Calculated properties

## TaAl2 in Pnma
DFT-HSE06 results
volume: 16.0 Å³/atom

## nickel germanide in No. 12
DFT-HSE06 results
volume: 13.2 Å³/atom
lab value: NiGe (Pnma): volume = 13.40 Å³/atom (diffraction)